{"compound": "ordered Na0.5Li0.5NbSe3", "space_group": "R32", "system": "at a pressure of 1.5 GPa", "method": "MACE-MPA-0 (machine-learned potential)", "mean atomic volume [Å³ per atom]": 23.5}
{"compound": "matlockite (PbFCl)", "system": "-1.5% strain applied along the [001] axis", "method": "PBEsol", "mean strain normal to the load axis [%]": 0.530}
{"compound": "Al2WMn", "space_group": "P4/mmm", "method": "PET-OMat-S (machine-learned potential)", "lowest ω_opt(Γ) (< 0 if imaginary) [1/cm]": 137.1}
{"compound": "hexagonal diamond Si", "space_group": "P63/mmc", "measured": "Si (Fd-3m): bulk modulus = 98 GPa (isothermal)", "method": "MACE-MPA-0 (machine-learned potential)", "B_0 [GPa]": 86}
{"compound": "ordered In0.25Ga0.75S", "space_group": "P3m1", "method": "LDA", "calculated energy band gap [eV]": 1.10}
{"compound": "orthorhombic Cu3LaBa2O7", "system": "+0.8% (001) biaxial strain", "method": "WC", "remark": "doubtful", "electronic density of states near the Fermi level (within about 0.4 eV) [states/eV per atom]": 0.377}
{"compound": "MoRe2O9", "space_group": "P-3m1", "method": "PBEsol", "a-axis length [Å]": 5.335, "unit cell dimension c [Å]": 6.540, "density ρ [g/cm³]": 6.308, "average nearest-neighbor distance ⟨d_NN⟩ [Å]": 1.878}
{"compound": "ordered AuIn0.5Ga0.5O2", "space_group": "C2/m", "system": "-1% strain applied along the [001] axis", "method": "rVV10+SOC", "electronic density of states near the Fermi level (within about 0.2 eV) [states/eV per atom]": 0.151}
{"compound": "AlScIn2O6", "space_group": "P4/mmm", "method": "SevenNet-l3i5 (machine-learned potential)", "lowest ω_opt(Γ) (< 0 if imaginary) [1/cm]": -272.3}
{"compound": "ScAgI4", "space_group": "P2/m", "method": "PBE+D3(BJ)", "remark": "doubtful", "m_e* [m₀]": 1.09}
{"compound": "Se", "space_group": "Pbam", "method": "LDA", "remark": "doubtful", "mean Fermi speed [10⁵ m/s]": 11.86}
{"compound": "ordered PdSi0.25Ge0.75", "space_group": "Pm", "system": "at a pressure of 20 GPa", "method": "LDA", "mean atomic volume [Å³ per atom]": 13.8}
{"compound": "SnTi3", "space_group": "Pm-3m", "method": "PET-MAD-S 1.6 (machine-learned potential)", "mean atomic volume [Å³ per atom]": 18.0}
{"compound": "wurtzite AlN", "space_group": "P63mc", "system": "-1.6% strain applied along the [11-20] axis", "measured": "unstrained AlN (P63mc): electronic permittivity = 4.6", "method": "PBE", "average high-frequency dielectric constant": 4.513}
{"compound": "ZnGeCSe", "space_group": "I212121", "method": "PBEsol", "formation energy per atom [eV atom⁻¹]": 0.22}
{"compound": "GaS", "system": "2D sheet", "method": "PBEsol", "lowest ω_opt(Γ) (< 0 if imaginary) [1/cm]": 67.77}
{"compound": "Fe2CaO4", "space_group": "Cmcm", "system": "+2% strain applied along the [001] axis", "method": "PBEsol", "mean atomic volume [Å³ per atom]": 10.3}
{"compound": "Ti3Bi4O12", "space_group": "I4/mmm", "system": "I4/mmm symmetry prior to optimization", "method": "PBE", "formation energy per atom [eV atom⁻¹]": -2.07}
{"compound": "Cr2CoGa", "space_group": "Fm-3m", "method": "PET-OMat-S (machine-learned potential)", "B_0 [GPa]": 158}
{"compound": "TiSiO4", "space_group": "F-43m", "system": "+3.6% shear strain between [110] and [001]", "method": "HSE06", "calculated energy band gap [eV]": 5.65}
{"compound": "RuZrTiN3", "space_group": "P3m1", "method": "SevenNet-0 (machine-learned potential)", "lowest ω_opt(Γ) (< 0 if imaginary) [1/cm]": 18.99}
{"compound": "SnIn3Cu2Ag2", "space_group": "Pmm2", "method": "r2SCAN", "formation energy per atom [eV atom⁻¹]": 0.03}
{"compound": "Pt3NiSi4", "space_group": "Pm", "system": "+2% biaxial strain in the (001) plane", "method": "PBE", "electronic density of states near the Fermi level (within about 0.2 eV) [states/eV per atom]": 0.263, "strain energy E_s [meV/atom]": 9.030, "mean in-plane stress σ_∥ (positive = tensile) [GPa]": 4.846}
{"compound": "Pb3CdTe4", "space_group": "Pm-3m", "system": "+0.8% (001) biaxial strain", "method": "PBEsol", "remark": "doubtful: the k-mesh, or the interpolation on it, may be too coarse", "electronic density of states near the Fermi level (within about 0.2 eV) [states/eV per atom]": 0.092}
{"compound": "ZrSiO4", "space_group": "I41/amd", "system": "+1.5% biaxial strain in the (100) plane, other dimensions held", "measured": "unstrained ZrSiO4 (body-centred tetragonal, I41/amd): band gap = 6.5 eV (approximate)", "method": "HSE06@PBE", "calculated energy band gap [eV]": 6.67}
{"compound": "HfZrSe4", "space_group": "P-3m1", "system": "+0.75% biaxial strain in the (0001) plane", "method": "PET-OMat-S+D3(BJ) (machine-learned potential)", "remark": "without LO-TO splitting", "highest optical phonon frequency at Γ [1/cm]": 261}
{"compound": "rock-salt CaSe", "system": "+2.4% strain applied along the [111] axis", "measured": "unstrained CaSe (NaCl structure, Fm-3m): band gap = 3.85 eV (2 K, indirect, X-Gamma)", "method": "PBE0", "calculated energy band gap [eV]": 3.70}
{"compound": "Sr2BaGe3O9", "space_group": "P4/mmm", "system": "+4.5% biaxial strain parallel to (110), zero out-of-plane strain", "method": "rigid-ion Morse (force field)", "strain energy E_s [meV/atom]": 60.67, "mean in-plane stress σ_∥ (positive = tensile) [GPa]": 16.83}
{"compound": "wurtzite InP", "space_group": "P63mc", "measured": "InP (F-43m): volume = 25.41 Å³/atom (diffraction)", "method": "PET-OMat-S+D3(BJ) (machine-learned potential)", "mean atomic volume [Å³ per atom]": 25.6}
{"compound": "TiZr2WSi4", "space_group": "Pm", "system": "constrained to the HfZr2TiSi4 lattice", "method": "PBE", "electronic density of states near the Fermi level (within about 0.2 eV) [states/eV per atom]": 0.580}
{"compound": "BiSb", "space_group": "Fm-3m", "method": "PBEsol", "remark": "doubtful: it includes the strain energy of another functional's geometry", "E − E(R3m) [meV/atom]": 26.53}
{"compound": "Li2SiO3", "space_group": "Cmc21", "method": "revPBE", "calculated direct band gap [eV]": 5.777}